Q: What does DFT-PBEsol give for B1 TaC?
A: The atomic volume is 10.9 Å³/atom.
When TaC (Fm-3m) is measured, the volume is 11.04 Å³/atom (diffraction).

Q: What does SevenNet-0 (machine-learned potential) give for Ru2PtCuAl2 (space group P4/mmm)?
A: The atomic volume is 13.8 Å³/atom.

Q: What does rev-vdW-DF2 give for monoclinic SnReSe₄ (space group P2/m) (remark: doubtful: the run may have ended in a false, metastable or unconverged electronic or spin state)?
A: The atomic volume is 23.2 Å³/atom.

Task: estimate the DFT-r2SCAN result for cubic HfRh₃ (space group Pm-3m).
Answer: atomic volume 15.0 Å³/atom
Measurements on it find a volume of 14.96 Å³/atom (diffraction).

Q: What does MACE-MPA-0 (machine-learned potential) give for orthorhombic CoFeNi₂ (space group Pmmm) (remark: not the ground state)?
A: The atomic volume is 11.2 Å³/atom.

Task: estimate the PET-OMAD-S+D3(BJ) (machine-learned potential) result for monoclinic In₂Ga₂Se₃Te (space group Cm).
Answer: atomic volume 26.3 Å³/atom

Task: estimate the LAK result for cubic Li₂PdAl (space group F-43m).
Answer: atomic volume 14.4 Å³/atom
As measured, it has a volume of 13.72 Å³/atom (diffraction).

Task: estimate the SevenNet-0 (machine-learned potential) result for rhombohedral CdZnO₂ (space group R-3m).
Answer: atomic volume 11.9 Å³/atom

Task: estimate the DFT-PBE result for rhombohedral PtCoSi₄ (space group R-3m).
Answer: atomic volume 14.5 Å³/atom

Q: What does DFT-PBE give for monoclinic MoNbVSi₆ (space group P2)?
A: The atomic volume is 13.7 Å³/atom.

Task: estimate the SevenNet-l3i5 (machine-learned potential) result for rhombohedral Mg₃Ag₄In (space group R-3m) (+1% biaxial strain in the (0001) plane).
Answer: atomic volume 19.2 Å³/atom

Q: What does DFT-PBEsol give for orthorhombic GeSi₂O₆ (space group C222) (+0.5% uniaxial strain along [100])?
A: The atomic volume is 14.6 Å³/atom.

Task: estimate the PET-OMAD-S (machine-learned potential) result for cubic K₂AgAlCl₆ (space group Fm-3m).
Answer: atomic volume 24.5 Å³/atom

Task: estimate the DFT-PBE result for orthorhombic VCoSi (space group Pnma).
Answer: atomic volume 12.0 Å³/atom
As measured, it has a volume of 12.23 Å³/atom (293 K, diffraction).

Q: What does rev-vdW-DF2 give for w-BN (space group P63mc)?
A: The atomic volume is 5.9 Å³/atom.
In the lab, BN (F-43m) shows a volume of 5.91 Å³/atom (diffraction).

Q: What does MACE-MPA-0 (machine-learned potential) give for TiTa2NbC4 (space group P2/m) (+1.6% uniaxial strain along [010])?
A: The atomic volume is 11.1 Å³/atom.